optB86b-vdW predicts that hexagonal zinc sulphide has a bulk modulus B of 74 GPa. Experimentally, it has a bulk modulus of 80 GPa (energy-dispersive x-ray diffraction in a diamond anvil cell).